Calculated properties

DFT (PBEsol) gives a neutral tellurium vacancy defect in a sheet of indium(II) telluride (36-site supercell) an electron affinity of 4.60 eV.
DFT (PBE) predicts that LiRuGa2 [Fm-3m] has a cell length a of 6.070 angstrom, a ρ of 7.350 g/cm3, a mean nearest-neighbour (NN) spacing of 2.628 angstrom and a shortest interatomic distance of 2.628 angstrom. Experiment gives it a = 6.077 Å (diffraction).
PET-OMAD-S (machine-learned potential) predicts that a freestanding sheet of hafnium(IV) telluride [P3̄m1] (1L) (remark: doubtful: it includes the strain energy of another functional's geometry) has a formation energy per atom of -0.81 eV/atom.
DFT (PBE) predicts that the (11-20) surface of InAlCO [P3m1] (5.1 Å film) has a work function of 4.20 eV.
DFT (PBE) predicts that a neutral Se-on-Mg antisite in kieserite-type MgH2SeO5 [C2/c] (36-atom cell, from the pure elements) has a defect formation energy of 7.53 eV.
DFT (PBE) predicts that Al5InAs5P [Cm] has a hole conductivity effective mass (directional harmonic mean) of 0.236 m0.
DFT (PBE) predicts that the LiBaGaP₂(100) surface [I4̄m2] (thickness t = 7.9 Å) (remark: doubtful: it includes the strain energy of another functional's geometry) has a γ_surf of 0.66 J/m2.
PBEsol+D3(BJ) predicts that gallium-site magnesium in GaAl₂As₃ [P3m1] (sublattice concentration 1/4) (remark: doubtful) has a M_tot per cell of 0.000 Bohr magnetons and a largest local magnetic moment (spin contribution) of 0.000 Bohr magnetons.
DFT (PBEsol) gives the BaSrBiCl(110) surface [P4/mmm] (thickness t = 9.9 Å) an ionisation energy of 3.18 eV.
DFT (PBE) predicts that the PbSnSSe(112̄0) surface [R3m] (thickness t = 4.3 Å) has a mean nearest-neighbour (NN) spacing of 2.694 angstrom, a slab thickness between the outermost nuclei of 2.097 angstrom and a shortest interatomic distance of 2.626 angstrom.
DFT (PBEsol) gives the trivanadium tetrasulfide(0001) surface [P6₃/m] (thickness t = 6.4 Å) a work function of 4.76 eV.
DFT (PBEsol) predicts that the (110) surface of IrCuAl2 [P4/mmm] (6.3 Å film) has a γ_surf of 1.63 J/m2.